Calculated properties

1. LuInAsCl, atomically thin sheet: WC (remark: doubtful) electron affinity χ 3.33 eV
2. (10-10) gallium nitride surface, 5.6-Å-thick slab: revPBE+D3(BJ) electron affinity χ 3.70 eV [lab value: electron affinity 4.06 eV ((10-10) face, scanning tunnelling spectroscopy in vacuum)]
3. Mo₂SeSTe₂, atomically thin sheet: hybrid DFT (HSE06) (remark: doubtful) electron affinity χ 3.35 eV
4. (1 1 0) mercury telluride surface (#216), 9.4-Å-thick slab: SCAN electron affinity χ 4.48 eV [lab value: HgTe (F-43m): electron affinity 5.5 eV]
5. (0 1 0) Sn₃Ge₃SeS₂Te₃ surface (#8), 6.2-Å-thick slab: DFT-PBE electron affinity χ 3.99 eV
6. (11-20) MgZn₂S₃ surface (#156), 5.8-Å-thick slab: hybrid DFT (HSE06) electron affinity χ 2.96 eV
7. (0 0 1) rutile titanium dioxide surface (#136), 8.8-Å-thick slab: DFT (LDA) electron affinity χ 4.15 eV [lab value: TiO2 (rutile, P42/mnm): electron affinity 4 eV (single crystal, vacuum-reduced n-type, derived using Au work function 4.9 eV, Au Schottky barrier height)]
8. (1 0 0) KLaTi₂O₆ surface (#121), 5.5-Å-thick slab: DFT (LDA) electron affinity χ 2.28 eV
9. (0 0 1) scheelite-type lead tungstate surface, 12.3-Å-thick slab: HSE06@PBE electron affinity χ 3.53 eV
10. GeS2 (P42/nmc), sheet, 4 layers: DFT (r2SCAN) electron affinity χ 4.34 eV
11. InGaSSe (#156), atomically thin sheet, 4 layers thick: r2SCAN+D3(BJ) (remark: doubtful) electron affinity χ 5.24 eV
12. Re₃S₄Cl (#2), atomically thin sheet, 2 layers thick: PBE+D3(BJ) electron affinity χ 5.31 eV
13. (0001) α-quartz silica surface, 16.3-Å-thick slab: DFT (r2SCAN) electron affinity χ 4.16 eV [lab value: SiO2 (amorphous): electron affinity 0.9 eV (300 K, approximate)]
14. (0 0 1) rock-salt rubidium fluoride surface, 11.5-Å-thick slab: SCAN electron affinity χ 0.37 eV
15. demicheleite-(I) (bismuth sulfoiodide), (0 1 0) surface, 6.2-Å-thick slab: HSE06@PBE electron affinity χ 3.80 eV [lab value: BiSI (Pnma): electron affinity 4.3 eV (film, nanostructure, UPS ionisation energy minus optical gap)]
16. In5P3As2 (R3m), (11-20) surface, 6.4 Å film: DFT-PBE electron affinity χ 4.43 eV
17. PbSeO3 (P21/m), sheet, 3 layers: HSE06@PBE electron affinity χ 2.65 eV
18. (0 1 0) Y₂GaAlN₄ surface (#8), 3.5-Å-thick slab: DFT (r2SCAN) electron affinity χ 1.78 eV
19. SnSeS, atomically thin sheet: r2SCAN+D3(BJ)-ATM electron affinity χ 5.28 eV
20. (1 0 0) HgCd₂SeTe₂ surface (#119), 9.2-Å-thick slab: HSEsol electron affinity χ 4.26 eV
21. chalcopyrite ZnGeP2 (I-42d), (110) surface, 9.7 Å film: r2SCAN+D3(BJ) electron affinity χ 4.64 eV [lab value: ZnGeP2 (I-42d): electron affinity 3.5 eV]
22. (1 0 0) tetragonal hafnium oxide surface, 7.2-Å-thick slab: DFT-PBEsol electron affinity χ 2.10 eV [lab value: HfO2 (phase not stated): electron affinity 2.5 eV]
23. Al2AsSb (R3m), (11-20) surface, 6.3 Å film: LAK electron affinity χ 4.84 eV
24. (0 0 1) B1 calcium sulfide surface, 5.6-Å-thick slab: hybrid DFT (HSE06) electron affinity χ 1.74 eV